First-principles data

BiAuO2 (space group R-3m) / r2SCAN shifted to the HSE06 gap + SOC / long-wavelength index of refraction 2.51 / optical dielectric constant 6.31 / index of refraction n for 589 nm light 2.72 / birefringence Δn at long wavelengths 0.176 / birefringence (λ = 589 nm) 0.278 / direct absorption edge (α = 1 μm⁻¹) 2.60 eV
triclinic FeV$_{5}$O$_{12}$ (space group P1) / r2SCAN+U shifted to the HSE06 gap / long-wavelength index of refraction 2.78 / optical dielectric constant 7.74 / index of refraction n for 589 nm light 1.85 / birefringence Δn at long wavelengths 0.638 / birefringence (λ = 589 nm) 0.303 / direct absorption edge (α = 1 μm⁻¹) 0.92 eV
monoclinic C$_{16}$H$_{24}$Cl$_{4}$N$_{2}$Pd (space group C2) / r2SCAN+rVV10 shifted to the HSE06 gap / long-wavelength index of refraction 1.71 / optical dielectric constant 2.92 / index of refraction n for 589 nm light 1.74 / birefringence Δn at long wavelengths 0.103 / birefringence (λ = 589 nm) 0.115 / ν$_{d}$ 30
orthorhombic H$_{3}$PO$_{3}$ (space group Pna2$_{1}$) / r2SCAN+rVV10 shifted to the HSE06 gap / long-wavelength index of refraction 1.53 / optical dielectric constant 2.35 / index of refraction n for 589 nm light 1.54 / birefringence Δn at long wavelengths 0.026 / birefringence (λ = 589 nm) 0.027 / ν$_{d}$ 78
Ba2NiH6 (space group Cmce) / r2SCAN shifted to the HSE06 gap / long-wavelength index of refraction 2.21 / optical dielectric constant 4.89 / index of refraction n for 589 nm light 2.48 / birefringence Δn at long wavelengths 0.265 / birefringence (λ = 589 nm) 0.546 / direct absorption edge (α = 1 μm⁻¹) 2.70 eV
monoclinic C$_{4}$H$_{12}$CuN$_{10}$O$_{2}$ (space group P2$_{1}$/c) / r2SCAN+rVV10 shifted to the HSE06 gap / long-wavelength index of refraction 1.63 / optical dielectric constant 2.66 / index of refraction n for 589 nm light 1.65 / birefringence Δn at long wavelengths 0.108 / birefringence (λ = 589 nm) 0.111 / ν$_{d}$ 54
triclinic C$_{25}$H$_{28}$O$_{4}$ (space group P1) / r2SCAN+rVV10 shifted to the HSE06 gap / long-wavelength index of refraction 1.71 / optical dielectric constant 2.94 / index of refraction n for 589 nm light 1.75 / birefringence Δn at long wavelengths 0.253 / birefringence (λ = 589 nm) 0.298 / ν$_{d}$ 27
SrCu3O4 (space group Cmmm) / r2SCAN shifted to the HSE06 gap / long-wavelength index of refraction 2.26 / optical dielectric constant 5.10 / index of refraction n for 589 nm light 2.43 / birefringence Δn at long wavelengths 0.705 / birefringence (λ = 589 nm) 0.932 / ν$_{d}$ 8.5
KLiFe2Br8 (space group P-3) / r2SCAN+U+rVV10 shifted to the HSE06 gap / long-wavelength index of refraction 1.94 / optical dielectric constant 3.76 / index of refraction n for 589 nm light 2.06 / birefringence Δn at long wavelengths 0.013 / birefringence (λ = 589 nm) 0.014 / ν$_{d}$ 7.9
trigonal RbAcCr$_{2}$O$_{8}$ (space group P$\bar{3}$m1) / r2SCAN shifted to the HSE06 gap / long-wavelength index of refraction 1.84 / optical dielectric constant 3.38 / index of refraction n for 589 nm light 1.90 / birefringence Δn at long wavelengths 0.041 / birefringence (λ = 589 nm) 0.038 / ν$_{d}$ 18
monoclinic Cs$_{2}$ThSnTe$_{4}$ (space group P2/m) / r2SCAN+rVV10 shifted to the HSE06 gap / long-wavelength index of refraction 2.77 / optical dielectric constant 7.68 / index of refraction n for 589 nm light 3.45 / birefringence Δn at long wavelengths 0.370 / birefringence (λ = 589 nm) 1.017 / direct absorption edge (α = 1 μm⁻¹) 2.08 eV
(NH4)2MgF4 (space group P21/c) / r2SCAN+rVV10 shifted to the HSE06 gap / long-wavelength index of refraction 1.43 / optical dielectric constant 2.05 / index of refraction n for 589 nm light 1.44 / birefringence Δn at long wavelengths 0.014 / birefringence (λ = 589 nm) 0.014 / ν$_{d}$ 110
trigonal Tl$_{3}$CuMn$_{2}$Cl$_{8}$ (space group P$\bar{3}$m1) / r2SCAN+U+rVV10 shifted to the HSE06 gap / long-wavelength index of refraction 1.91 / optical dielectric constant 3.64 / index of refraction n for 589 nm light 1.96 / birefringence Δn at long wavelengths 0.092 / birefringence (λ = 589 nm) 0.103 / ν$_{d}$ 26
monoclinic CsTiBr$_{3}$ (space group C2/m) / r2SCAN+U+rVV10 shifted to the HSE06 gap / long-wavelength index of refraction 1.87 / optical dielectric constant 3.50 / index of refraction n for 589 nm light 1.94 / birefringence Δn at long wavelengths 0.091 / birefringence (λ = 589 nm) 0.179 / direct absorption edge (α = 1 μm⁻¹) 2.71 eV
monoclinic CsP$_{2}$AtO$_{8}$ (space group C2/m) / r2SCAN shifted to the HSE06 gap + SOC / long-wavelength index of refraction 1.88 / optical dielectric constant 3.53 / index of refraction n for 589 nm light 1.99 / birefringence Δn at long wavelengths 0.104 / birefringence (λ = 589 nm) 0.151 / ν$_{d}$ 8.3
triclinic Cs$_{2}$Mo$_{2}$O$_{5}$(HAsO$_{4}$)$_{2}$·H$_{2}$O (space group P$\bar{1}$) / r2SCAN shifted to the HSE06 gap / long-wavelength index of refraction 1.78 / optical dielectric constant 3.15 / index of refraction n for 589 nm light 1.81 / birefringence Δn at long wavelengths 0.099 / birefringence (λ = 589 nm) 0.109 / ν$_{d}$ 32
rhombohedral carbonyl sulfide (space group R3m) / r2SCAN+rVV10 shifted to the HSE06 gap / long-wavelength index of refraction 1.76 / optical dielectric constant 3.09 / index of refraction n for 589 nm light 1.80 / birefringence Δn at long wavelengths 0.681 / birefringence (λ = 589 nm) 0.745 / ν$_{d}$ 26; vs expt.: COS (R3m): refractive index 1.574 (film, at 670 nm, 50 K, two-angle laser interferometry)
H2TeCl6 (space group C2/c) / r2SCAN+rVV10 shifted to the HSE06 gap / long-wavelength index of refraction 1.96 / optical dielectric constant 3.86 / index of refraction n for 589 nm light 2.05 / birefringence Δn at long wavelengths 0.109 / birefringence (λ = 589 nm) 0.132 / ν$_{d}$ 14
KUO2S (space group P4mm) / r2SCAN shifted to the HSE06 gap / long-wavelength index of refraction 2.14 / optical dielectric constant 4.57 / index of refraction n for 589 nm light 2.22 / birefringence Δn at long wavelengths 0.272 / birefringence (λ = 589 nm) 0.342 / ν$_{d}$ 17
rhombohedral NaLi$_{2}$SbCl$_{6}$ (space group R3) / r2SCAN shifted to the HSE06 gap / long-wavelength index of refraction 1.90 / optical dielectric constant 3.60 / index of refraction n for 589 nm light 1.96 / birefringence Δn at long wavelengths 0.036 / birefringence (λ = 589 nm) 0.043 / ν$_{d}$ 19
monoclinic Mn(SO$_{4}$)(OH)·2H$_{2}$O (space group P2$_{1}$/c) / r2SCAN+U+rVV10 shifted to the HSE06 gap / long-wavelength index of refraction 1.71 / optical dielectric constant 2.91 / index of refraction n for 589 nm light 1.76 / birefringence Δn at long wavelengths 0.155 / birefringence (λ = 589 nm) 0.237 / direct absorption edge (α = 1 μm⁻¹) 2.68 eV
C36H34N2NiO6 (space group P-1) / r2SCAN+rVV10 shifted to the HSE06 gap / long-wavelength index of refraction 1.83 / optical dielectric constant 3.36 / index of refraction n for 589 nm light 1.95 / birefringence Δn at long wavelengths 0.340 / birefringence (λ = 589 nm) 0.538 / ν$_{d}$ 6.1
triclinic C$_{12}$H$_{16}$CdN$_{2}$O$_{10}$ (space group P$\bar{1}$) / r2SCAN+rVV10 shifted to the HSE06 gap / long-wavelength index of refraction 1.75 / optical dielectric constant 3.06 / index of refraction n for 589 nm light 1.79 / birefringence Δn at long wavelengths 0.353 / birefringence (λ = 589 nm) 0.396 / ν$_{d}$ 23
orthorhombic CsBaCoF$_{6}$ (space group Imma) / r2SCAN+U shifted to the HSE06 gap / long-wavelength index of refraction 1.52 / optical dielectric constant 2.31 / index of refraction n for 589 nm light 1.54 / birefringence Δn at long wavelengths 0.041 / birefringence (λ = 589 nm) 0.047 / ν$_{d}$ 41
triclinic MnSb$_{3}$(PO$_{4}$)$_{6}$ (space group P1) / r2SCAN+U shifted to the HSE06 gap / long-wavelength index of refraction 1.65 / optical dielectric constant 2.72 / index of refraction n for 589 nm light 1.67 / birefringence Δn at long wavelengths 0.035 / birefringence (λ = 589 nm) 0.040 / ν$_{d}$ 49
orthorhombic TeS$_{7}$Cl$_{2}$ (space group Pnma) / r2SCAN+rVV10 shifted to the HSE06 gap / long-wavelength index of refraction 2.36 / optical dielectric constant 5.59 / index of refraction n for 589 nm light 2.54 / birefringence Δn at long wavelengths 0.384 / birefringence (λ = 589 nm) 0.483 / ν$_{d}$ 8.8
tetragonal barium phosphide (space group I$\bar{4}$2d) / r2SCAN+rVV10 shifted to the HSE06 gap / long-wavelength index of refraction 3.04 / optical dielectric constant 9.22 / index of refraction n for 589 nm light 3.50 / birefringence Δn at long wavelengths 0.247 / birefringence (λ = 589 nm) 0.021 / direct absorption edge (α = 1 μm⁻¹) 0.88 eV
triclinic Sr$_{2}$FeSbO$_{6}$ (space group P$\bar{1}$) / r2SCAN+U shifted to the HSE06 gap / long-wavelength index of refraction 2.02 / optical dielectric constant 4.08 / index of refraction n for 589 nm light 2.08 / birefringence Δn at long wavelengths 0.018 / birefringence (λ = 589 nm) 0.020 / ν$_{d}$ 22
orthorhombic NiMoO(PO$_{4}$)$_{2}$ (space group Pnma) / r2SCAN+U shifted to the HSE06 gap / long-wavelength index of refraction 1.98 / optical dielectric constant 3.93 / index of refraction n for 589 nm light 2.14 / birefringence Δn at long wavelengths 0.196 / birefringence (λ = 589 nm) 0.378 / direct absorption edge (α = 1 μm⁻¹) 2.42 eV
monoclinic Cs$_{7}$Fe$_{4}$S$_{8}$ (space group Cc) / r2SCAN+rVV10 shifted to the HSE06 gap / long-wavelength index of refraction 2.12 / optical dielectric constant 4.48 / index of refraction n for 589 nm light 2.39 / birefringence Δn at long wavelengths 0.014 / birefringence (λ = 589 nm) 0.050 / direct absorption edge (α = 1 μm⁻¹) 2.25 eV
Cs3TiTe3 (space group C2/m) / r2SCAN+rVV10 shifted to the HSE06 gap / long-wavelength index of refraction 2.13 / optical dielectric constant 4.54 / index of refraction n for 589 nm light 2.34 / birefringence Δn at long wavelengths 0.138 / birefringence (λ = 589 nm) 0.251 / direct absorption edge (α = 1 μm⁻¹) 2.00 eV
rhombohedral Na$_{4}$TlY$_{3}$O$_{8}$ (space group R$\bar{3}$m) / r2SCAN shifted to the HSE06 gap / long-wavelength index of refraction 1.91 / optical dielectric constant 3.63 / index of refraction n for 589 nm light 1.96 / birefringence Δn at long wavelengths 0.110 / birefringence (λ = 589 nm) 0.126 / ν$_{d}$ 20